Calculated properties

According to r2SCAN, the (11-20) facet of TiCoAl2 [#160] (7.1 Å thin film) has an E_surf of 1.43 J m⁻².
According to r2SCAN, the (100) facet of Co2Pt [#62] (5.1 Å thin film) has a workfunction of 4.68 eV.
In experiments on BiFeO3 (R3c), the ordered moment is 3.8 μB (for Fe, approximate). According to HLE16, R-phase bismuth ferrite has a largest local magnetic moment (spin contribution) of 3.894 μB.
Experiment gives undoped Cu2ZnSnSe4 (tetragonal (kesterite or stannite), I-4) a band gap of 0.95 eV (300 K, spectroscopic ellipsometry). At the HSE06 level, a Re substitutional on Sn in Cu2ZnSnSe4 (CZTSe) [I-42m] (1/5 substitution) shows a theoretical largest energy gap near the Fermi level of 0.664 eV, a theoretical electronic gap between occupied and empty levels of 0.664 eV, a net magnetic moment of the simulation cell (spin only) of 1 μB and a largest local magnetic moment (spin contribution) of 0.617 μB.
According to MS0, an As-for-vanadium substitution (As_V) in Cu3Au-type VPt3 (12.5% As substitution) has a density of states N(E) averaged over approximately E_F ± 0.4 eV of 0.915 states/eV per atom, a spin polarisation near the Fermi level of 49.06 %, a net magnetic moment of the simulation cell (spin only) of 9.77 μB and a largest local magnetic moment (spin contribution) of 1.747 μB.
At the r²SCAN+SOC level, NbMoAg2Al4 [Pmm2] shows a density of states N(E) averaged over approximately E_F ± 0.4 eV of 0.633 states/eV per atom.
At the PBEsol level, a neutral O self-interstitial (O_i) in Y2CN2O2 [#194] (42-atom supercell, elemental reference states) shows a formation enthalpy of 0.58 eV.
According to PBEsol, the (010) facet of Na2Cu2CrTe4 [#12] (7.9 Å thin film) has a workfunction of 4.41 eV.